Calculated properties

r2SCAN+U+rVV10 gives CoMnO4 (space group Pmc21) a bulk modulus K of 78 GPa.
r2SCAN+D4 predicts that HfTa2Te6 (space group #162) has a shear modulus of 21 GPa and an elastic modulus (E) of 50 GPa.
the study of adsorption in HSE06 (starting from r2SCAN's structures) predicts that the (10-1) surface of YHf5N6 (space group #12) has a CO adsorption energy (HSE06) of -1.287 eV.
r2SCAN+rVV10 gives La4Sb3Cl (space group #139) (remark: 98% if the elements aren't told apart) a fraction of the Wulff shape covered by the predominant {hkl} family of 68 %.
DFT (r2SCAN) gives Hf4GaAlC2 (space group #187) an average volume per atom of 16.4 Å³/atom.
r2SCANh gives Sr8Pt7SnTe8O48 (space group #149) an E_form of -1.61 eV/atom.
G₀W₀@HSE06 gives In4SbAs3 (space group #215) (start: HSE06) a minimum direct energy gap E_g from HSE06-based G₀W₀ of 0.20 eV and a smallest vertical gap relative to the band gap E_g, both from HSE06-based G₀W₀ of 0.00 eV.
DFT (r2SCAN) gives the (130) surface of Y15MoO18(O2)7 (space group #8) (remark: perhaps lowered by a distortion) a surface energy of 0.97 J m-2.
DFT (r2SCAN) predicts that Li2SmAu3 (space group P63/mmc) has an E_form of -0.67 eV/atom.
hybrid DFT (HSE06) predicts that Ag2MgSiTe4 (space group #121) has a theoretical minimum direct energy gap of 1.39 eV and a theoretical band-gap energy (incl. SOC) of 1.17 eV.
r2SCAN+rVV10 predicts that the (001) surface of Pd3Se (space group Cmcm) has a surface energy of 1.12 J m-2.
DFT (r2SCAN) gives Ta2Ru3Cd (space group P4/mmm) a net magnetization of 0.00 μB per atom.
DFT (r2SCAN) predicts that Tb2Mg (space group I4/mmm) has an average volume per atom of 29.3 Å³/atom.
DFT (PBEsol) predicts that the (211) surface of Cu3Au-type MgPt3 has a surface energy of 2.02 J m-2.
hybrid DFT (HSE06) gives Sr2Mg(BO3)2 (space group #12) a theoretical minimum direct energy gap of 6.53 eV and a theoretical band-gap energy (incl. SOC) of 6.53 eV. Experiment gives it an optical gap of 7.21 eV (single crystal, UV cut-off edge in transmission).
r2SCAN+rVV10 predicts that Cu2Al2Te3Se (space group #5) has an E_form of -0.47 eV/atom.